| Crystal | Space group | System | Method | Result | measured |
|---|---|---|---|---|---|
| CaMnCuP2 | P3m1 | - | r²SCAN+rVV10 | cell volume per atom 17.9 Å3/atom | - |
| BaY2O4 | Pnma | - | r2SCAN meta-GGA | formation enthalpy -3.58 eV atom⁻¹ | - |
| LuMg2 | P4/nmm | pH: 7 | a Pourbaix diagram (r²SCAN, with tabulated energies of ions and oxides) | energy above the Pourbaix hull at pH = 7 and E = 0 V 4.80 eV atom⁻¹; mole fraction of constituent elements other than O and H leached or evolved as gas at 0 V, pH 7 100 %; volume ratio of oxygen-containing solid products to the parent phase at pH 7 and 0 V 0.0 | - |
| InHfS2 | R-3m | - | r2SCAN meta-GGA | mass density 6.04 g/cm^3; energy relative to competing phases 49 meV/atom; cohesive energy per atom 4.97 eV atom⁻¹; DOS(E_F) 0.40 per eV per atom | - |
| 20 µm thick 3C-BN layer doped at 2 × 10¹⁵ cm⁻³ | - | - | VASP (PBE) | V_(BR) 6300 V; field required for an electron-initiated impact ionization coefficient of 10⁴/cm 7.30 MV/cm; ionization threshold energy of holes 6.45 eV | - |
| PtGa | P63/mmc | - | r2SCAN meta-GGA | net magnetic moment μ 0.00 Bohr magnetons per atom | - |
| CaRhSi | P4/nmm | (001) face | r2SCAN meta-GGA | work function Φ 2.44 eV | - |
| Ca4AsCl5 | C2/m | - | r²SCAN+rVV10 | mass density 2.50 g/cm^3; energy relative to competing phases 21 meV/atom; cohesive energy per atom 4.32 eV atom⁻¹ | - |
| KH3F4 | R-3c | (11-20) face | r²SCAN+rVV10 | specific surface energy 0.31 J/m^2 | - |
| zircon-type HfSiO4 | - | - | r2SCAN meta-GGA | shear modulus 114 GPa; E 296 GPa | Young's modulus 297 GPa (powder, nanoindentation) |
| TlSe-type TlInS2 | - | - | r²SCAN+rVV10 | formation enthalpy -0.68 eV atom⁻¹ | - |
| Ca2HfZrSb2 | P-4m2 | - | r2SCAN meta-GGA | formation enthalpy -0.86 eV atom⁻¹ | - |
| Y6TeO12 | R-3 | ion: Cu, by: interstitial, directions: 1 | r²SCAN (on a learned potential's structures, which DFT didn't relax again where its forces were small, with any size correction from that potential's own relaxations) | Cu interstitial migration barrier 1.46 eV | - |
| Ho3Ir | Pnma | (100) surface | r2SCAN meta-GGA | work function Φ 2.77 eV | - |
| Lu2O2S | P-3m1 | (0001) face | r2SCAN meta-GGA | specific surface energy 1.12 J/m^2 | - |
| CeIr | Cmcm | - | r²SCAN+rVV10 | calculated band gap E_g 0.00 eV | - |